Computed values

Pb2Cd2CuAu (#22), [001] axis strained uniaxially by +3% by GGA-PBE => volume 23.4 Å³ per atom
baddeleyite-type titania by GGA-PBE => mean distance from the Ti site to its 7 nearest neighbours 2.046 Å
Ge3Si (P63mc), +1.5% shear strain between [0001] and [1-100] by GFN1-xTB (tight binding) => energy relative to the unstrained cell 0.510 meV/atom, shear stress 0.458 GPa
YCaSbS (#123) by GGA-PBEsol => bulk modulus 61 GPa
Sn4Ni3Au (#12) by MACE-MPA-0 (machine-learned potential) => formation energy -0.22 eV per atom
rocksalt silver(I) chloride, +2.4% equibiaxial strain in (111) by r²SCAN => lowest optical phonon at the zone centre (negative if imaginary) 108.2 cm⁻¹
Ge6O (#162), pressure: 20 GPa by GGA-PBE (remark: doubtful: the k-mesh, or the interpolation on it, may be too coarse) => density of states within about 0.2 eV of the Fermi level 0.414 states/eV per atom
MnFeCo6 (P4/mmm), +1.6% biaxial strain in the (110) plane by GGA-PBE (remark: doubtful) => density of states within about 0.2 eV of the Fermi level 1.188 states/eV per atom, spin polarisation near the Fermi level -57.27 %, largest spin moment on one atom 2.615 μB
ordered CdS0.5Se0.5 (#160) by CHGNet 0.3.0+D3(BJ) (machine-learned potential) => elastic constant C11 52.82 GPa, elastic constant C12 47.86 GPa, elastic constant C13 44.58 GPa, elastic constant C33 56.20 GPa, elastic constant C44 -6.30 GPa
tin(IV) sulfide (SnS2), two-dimensional (2D) nanosheet by GGA-PBE (remark: without LO-TO splitting) => highest zone-center phonon 344 cm⁻¹
titanium monosilicide (TiSi) (#65), starting from the Amm2 structure by GGA-PBEsol (remark: doubtful: it includes the strain energy of another functional's geometry) => energy relative to the Pnma structure 233.1 meV/atom
yttrium(III) iodide (YI3) (#162) by PBE+D3(BJ) => lowest optical phonon at the zone centre (negative if imaginary) 42.66 cm⁻¹, mean electronic relative permittivity 4.569, long-wavelength refractive index (mean over directions) 2.138, birefringence (extraordinary less ordinary index) -0.128
PbMgSeTe (P3m1), at 4.5 GPa by revTPSS => electron effective mass 0.44 electron masses
WSi3C4 (#156), +2.25% equibiaxial strain in (0001) by GGA-PBE => density of states within about 0.4 eV of the Fermi level 0.194 states/eV per atom, energy relative to the unstrained cell 16.78 meV/atom, mean in-plane stress, positive in tension 10.26 GPa
Mn2V5B7 (#65) by GGA-PBE => magnetic moment 0.00 μB per atom
BaPb3Al2Ta2O12 (I4mm) by GGA-PBEsol => formation energy -2.48 eV per atom
Li2SO4 (Fddd) by GGA-PBEsol => volume 10.0 Å³ per atom; vs expt.: Li2SO4 (P21/c): volume 11.70 Å³/atom (diffraction)
strontium lanthanum gallate (SrLaGaO4) (#107), +1.5% equibiaxial strain in (110) by GGA-PBEsol => lattice constant a 3.847 Å, lattice constant c 12.68 Å, density 6.379 g/cm³, mean distance to the nearest neighbour 2.124 Å, shortest distance from O to its first shell of neighbours 1.931 Å, longest distance from O to its first shell of neighbours 2.432 Å; vs expt.: unstrained SrLaGaO4 (K2NiF4 type, I4/mmm): density 6.388 g/cm³
HfGe2Si3N8 (#5), -1% equibiaxial strain in (001) by MACE-MPA-0 (machine-learned potential) => energy relative to the unstrained cell 2.397 meV/atom, mean in-plane stress, positive in tension -3.562 GPa
CoMn (#221), +3% equibiaxial strain in (111) by GGA-PBEsol => density of states within about 0.2 eV of the Fermi level 0.919 states/eV per atom, mean Fermi velocity 2.934 10⁵ m/s, spin polarisation near the Fermi level 81.85 %, largest spin moment on one atom 2.802 μB, energy relative to the unstrained cell 26.62 meV/atom, mean in-plane stress, positive in tension 12.45 GPa
Zr3Ta2Nb2N7 (R3m), on the lattice of Ti3Ta2Nb2N7 by GGA-PBE => density of states within about 0.4 eV of the Fermi level 0.352 states/eV per atom
Sr3Hf2SnO9 (P-3m1), -0.8% biaxial strain in the (0001) plane by WC => electron effective mass 0.40 electron masses
Pd9PtFe2 (#123) by GGA-PBE => density of states within about 0.4 eV of the Fermi level 1.079 states/eV per atom, spin polarisation near the Fermi level -29.51 %, largest spin moment on one atom 3.241 μB
zirconium mononitride (ZrN) (#194), -3% equibiaxial strain in (0001) by DFT-LDA (remark: without LO-TO splitting) => highest zone-center phonon 666 cm⁻¹